Computed values

Cs2ZrCl6 (space group Fm-3m) by PET-OMat-S (machine-learned potential) → volume 34.7 Å³ per atom; vs experiment: volume 31.50 Å³/atom (diffraction)
hafnium titanium silicide HfTi₃Si₄ (space group Pmm2, #25) by PET-MAD-S 1.6 (machine-learned potential) → volume 15.4 Å³ per atom
ilmenite-type ZnSiO3 (space group R-3), -0.75% uniaxial strain along [1-100] by MACE-MPA-0 (machine-learned potential) → energy relative to the unstrained cell 0.451 meV/atom, uniaxial stress, positive in tension -2.059 GPa
Y2MnCoPb2 (space group P-4m2) by MACE-MPA-0 (machine-learned potential) → volume 23.8 Å³ per atom
Pd₂GeSi (space group Pmn2₁, #31), -1% biaxial strain in the (100) plane by DFT (PBEsol) → longest distance from Si to its first shell of neighbours 2.864 Å, strain normal to the (100) plane 1.674 %
TiSSe, sheet, +2.4% uniaxial strain in its plane, at right angles to a shortest lattice vector, other dimensions held by LDA+SOC → work function 5.72 eV
LiNiO₆Cl (space group P312, #149) by PET-OMAD-S (machine-learned potential) → volume 9.6 Å³ per atom
rock-salt ScN (space group Fm-3m, #225), +1% uniaxial strain along [001] by HSE06 hybrid DFT (remark: doubtful: the step to a band edge, which was taken from another method's bands, may not hold here) → calculated band gap 0.94 eV; vs experiment: unstrained ScN (Fm-3m): band gap 0.9 eV
magnesium zinc oxide MgZnO₂ (space group P3m1, #156), +3.6% biaxial strain in the (0001) plane by DFT (PBE) → lattice constant a 3.416 Å, lattice constant c 9.939 Å, density 4.024 g/cm³, mean distance to the nearest neighbour 2.022 Å, shortest distance from Zn to its first shell of neighbours 2.026 Å, longest distance from Zn to its first shell of neighbours 2.045 Å
Hf₂S₃Se (space group P3m1, #156) by DFT-LDA → elastic constant C33 56.04 GPa, elastic constant C44 16.28 GPa
SnGeSi₂O₈ (space group P1, #1) by HSE06@PBE → calculated smallest direct gap 4.929 eV
NbMoSSe₃ (space group P3m1, #156) by r2SCAN meta-GGA (remark: doubtful: it includes the strain energy of another functional's geometry) → formation energy -0.92 eV per atom
SbNbO₄ (space group P2₁/c, #14) by DFT-LDA (remark: doubtful: it includes the strain energy of another functional's geometry) → formation energy -2.36 eV per atom
Sc₃PSe₇ (space group R3m, #160), at 4 GPa by PET-MAD-S 1.6 (machine-learned potential) → volume 24.3 Å³ per atom
tantalum vanadium zirconium silicide TaVZr₂Si₄ (space group Pmmm, #47), at 2.5 GPa by DFT (PBE) → density of states within about 0.2 eV of the Fermi level 0.473 states/eV per atom
La₂FeSiO₆ (space group P-1, #2) by r2SCAN meta-GGA → largest spin moment on one atom 3.610 μB
thallium iodide TlI, sheet, +2% biaxial strain in its plane by HSE06@PBE → calculated band gap 3.44 eV
Fe-Pt-Pd-Ni compound FePtPd₂Ni₄ (space group Pmm2, #25), -0.5% biaxial strain in the (010) plane by DFT (PBEsol) → volume 12.2 Å³ per atom
ZrTiVSi3 (space group Amm2) by DFT (PBEsol) → density of states within about 0.2 eV of the Fermi level 0.473 states/eV per atom
AgInSe2 (space group P4/nmm) by DFT (PBEsol) → density of states within about 0.2 eV of the Fermi level 0.287 states/eV per atom
InAlNSb (space group P3m1, #156) by PW91 → density of states within about 0.2 eV of the Fermi level 0.223 states/eV per atom
CaSO4 (space group F-43m) by DFT (PBE) (remark: without LO-TO splitting) → highest zone-center phonon 1075 cm⁻¹; vs experiment: CaSO4 (Cmcm): highest zone-centre phonon 1160 cm⁻¹ (Raman)
silver copper tin antimonide Ag₁₀Cu₂Sn₃Sb (space group Pm, #6) by DFT (PBEsol) → density of states within about 0.4 eV of the Fermi level 0.252 states/eV per atom
Pb₂SSe (space group P4/nmm, #129), +1.5% biaxial strain in the (001) plane, other dimensions held by DFT (PBEsol) → energy relative to the unstrained cell 5.519 meV/atom, mean in-plane stress, positive in tension 2.139 GPa
Ba₂AsVO₆ (space group Pm, #6), on the lattice of Ba2SbVO6 by DFT (PBE) (remark: doubtful: the k-mesh, or the interpolation on it, may be too coarse) → magnetic moment 0.07 μB per atom
wurtzite ZnSe (space group P6₃mc, #186), -1% biaxial strain in the (0001) plane by HSE06@PBE → calculated smallest direct gap 2.174 eV; vs experiment: unstrained ZnSe (wurtzite, P63mc): band gap 2.83 eV
calcium yttrium manganese oxide Ca₂YMn₃O₇ (space group Pmmm, #47) by PBE+U → volume 13.4 Å³ per atom
WSSe (space group R3m) by DFT-LDA → volume 18.1 Å³ per atom
hafnium molybdenum nitride HfMo₃N₄ (space group P-3m1, #164) by DFT (PBEsol) → volume 10.2 Å³ per atom
Fe-Pt-Pd compound Fe₉Pt₂Pd (space group P4/mmm, #123) by r2SCAN meta-GGA → density of states within about 0.4 eV of the Fermi level 0.875 states/eV per atom, spin polarisation near the Fermi level -71.59 %, largest spin moment on one atom 3.073 μB
bismuth iron aluminum oxide Bi₂FeAlO₆ (space group R3, #146) by PBE+U → electron effective mass 1.37 electron masses
CdHg2Te3 (space group C2) by DFT-LDA → calculated smallest direct gap 0.668 eV